Computed values

At the PBEsol level, MgY2Pd3 (space group P4/mmm) shows a cell volume per atom of 19.1 Å³ per atom.

According to LDA (VWN), CrFe2Al (space group F-43m) (remark: doubtful) has a magnetic moment per atom of 0.64 μB per atom. When CrFe2Al (Fm-3m) is measured, the saturation moment per atom is 0.3952 μB (2 K, SQUID).

According to mBEEF, V3Fe4 (space group I4/mmm) (+2% biaxial strain in the (001) plane) (remark: doubtful) has a computed E_gap of 0.00 eV.

At the r²SCAN level, CuO2F (space group C222_1) shows a N(E) within ~0.2 eV of EF of 0.148 states/eV per atom.

According to MACE-MPA-0 (machine-learned potential), Nb3SnGe5 (space group C2) (remark: without LO-TO splitting) has a maximum zone-center phonon frequency (no LO-TO splitting) of 235 cm^-1.

According to LDA, NOCl (space group Pnma) has a cell volume per atom of 15.7 Å³ per atom.

At the PBEsol level, RhPdBi (space group P4/nmm) shows a ΔHf of -0.15 eV/atom.

According to r2SCAN+rVV10, α-MoTe2 has a ΔHf of -0.30 eV/atom. As measured, MoTe2 (P21/m) has a formation enthalpy of -0.2902 eV/atom (powder, 298.15 K, quoted from O'Hare and Hope).

According to r²SCAN, Pt3AgGa2 (space group P4/mmm) has a computed E_gap of 0.00 eV.

According to GFN1-xTB (tight binding), TiPt3S4Se4 (space group P3m1) (pressure: 1 GPa) (remark: doubtful: it relaxed to a cell whose proportions differ from the given one's by over 8%) has a cell volume per atom of 17.4 Å³ per atom.

At the r²SCAN level, Ca2In (space group Pnma) (+2% equibiaxial strain in (001)) shows a unit-cell parameter a of 7.397 Å, a unit-cell parameter b of 5.477 Å, a c of 9.827 Å, a D_calc of 3.253 g cm⁻³, a ⟨dNN⟩ of 3.264 Å and a minimum first-shell distance around Ca of 3.210 Å. Experiment gives Ca2In (Pnma) a = 7.275, b = 5.371, c = 9.99 Å (diffraction, on the paper's own axes).

According to r²SCAN, KMn4As3 (space group P4/mmm) has a N(E) within ~0.2 eV of EF of 0.634 states/eV per atom, a spin polarisation near the Fermi level of -18.71 % and a highest spin moment of any atom of 4.129 Bohr magnetons.